Simulation summary

HSE run on M'-type yttrium tantalate, -1.5% (001) biaxial strain finished: calculated bandgap energy = 5.62 eV; vs experiment: YTaO4 (P2/c): optical gap 5.1 eV (at an unstated temperature, from absorption and luminescence, on a powder)
HSE06@PBE run on Ga5AlAs6 in P3m1, +2.4% (0001) biaxial strain, out-of-plane dimension fixed finished: calculated bandgap energy = 0.83 eV
GW (G₀W₀@PBE) run on Mg4SeTe3 in P3m1 finished: calculated bandgap energy = 3.15 eV
LDA run on WHfSe4 in Pmn21 finished: calculated bandgap energy = 0.00 eV
WC run on In2GaSe3, sheet, -1% uniaxial strain along a shortest lattice vector finished: calculated bandgap energy = 1.70 eV
LDA run on AlGe2TaO6 in Fm-3m, P = 6 GPa finished: calculated bandgap energy = 1.98 eV
r²SCAN run on PbSrHf2O6 in P4/mmm finished: calculated bandgap energy = 3.65 eV
r²SCAN run on SnSSe, 2D sheet, εxx = +2.4%, other strain components zero, x ∥ shortest lattice vector finished: calculated bandgap energy = 1.24 eV
GGA-PBEsol run on fluorite titanium dioxide in Fm-3m finished: calculated bandgap energy = 1.10 eV; vs experiment: TiO2 (phase not stated): band gap 3.0 eV (bulk)
HSE run on hexagonal indium nitride finished: calculated bandgap energy = 0.69 eV; vs experiment: band gap 0.7 eV (photoluminescence)
r²SCAN+D3(BJ) run on H4MgZnO4 in C2/m, uniaxially strained by +1.5% along [010] finished: calculated bandgap energy = 3.61 eV
GGA-PBEsol run on MnFeNi2 in Pmmm, +0.75% (010) biaxial strain finished: calculated bandgap energy = 0.00 eV